Computed values

Task: estimate the TASK result for a sheet of ZrSe2 [R-3m] (4 layers).
Answer: ionization potential 6.05 eV
Experimentally, ZrSe2 (P-3m1) has an ionisation energy of 6.12 eV (single crystal, (001) face, photoemission).

Q: What does hybrid DFT (HSE06) give for LaScO3(001) surface [P21/m] (19.2 Å film)?
A: The ionization potential is 6.20 eV.

Q: What does DFT (PBEsol) give for an isolated sheet of BaPb2C2O6F2 [R-3m] (2 layers)?
A: The ionization potential is 5.21 eV.

Q: What does DFT-LDA give for an isolated sheet of InPbClI2 [Cmcm] (2 layers)?
A: The ionization potential is 5.65 eV.

Task: estimate the r²SCAN+rVV10 result for vacancy-ordered double perovskite Rb2HfCl6(111) surface [Fm-3m] (5.8 Å film).
Answer: ionization potential 7.26 eV

Q: What does DFT (r2SCAN) give for MgCdSSe(110) surface [P4/mmm] (10.9 Å film)?
A: The ionization potential is 5.16 eV.

Q: What does hybrid DFT (HSE06) give for Tl2Cu2HfS4(010) surface [C2/m] (7.4 Å film)?
A: The ionization potential is 5.60 eV.

Task: estimate the optB88-vdW result for AlBAs2(11-20) surface [R3m] (9.2 Å film).
Answer: ionization potential 5.18 eV

Task: estimate the DFT (r2SCAN) result for the (001) surface of KCl3 [P-1] (22.8 Å film).
Answer: ionization potential 7.31 eV

Task: estimate the DFT (PBEsol) result for a slab cut parallel to the (110) plane of VCoAs (about 8 Å thick (on the ordered crystal's own axes), with Ir for the outermost Co).
Answer: ionization potential 4.96 eV

Q: What does WC give for PtNiSb4(110) surface [P2/m] (6.3 Å film)?
A: The ionization potential is 4.59 eV.

Q: What does r²SCAN+rVV10 give for an isolated sheet of Tl2ReBr6 [C2/m] (1 layer) (remark: not the ground state)?
A: The ionization potential is 6.17 eV.

Q: What does HISS give for ScIrO4(001) surface [P21/c] (3.5 Å film)?
A: The ionization potential is 7.83 eV.

Task: estimate the DFT (r2SCAN) result for the (10-10) surface of PbSe [P63/mmc] (7.3 Å film).
Answer: ionization potential 5.02 eV

Q: What does HISS give for HgZn4Se2Te3(11-20) surface [R3m] (6.3 Å film)?
A: The ionization potential is 6.07 eV.

Task: estimate the DFT-LDA result for Sc2SbBi(010) surface [Pbcm] (3.6 Å film).
Answer: ionization potential 5.27 eV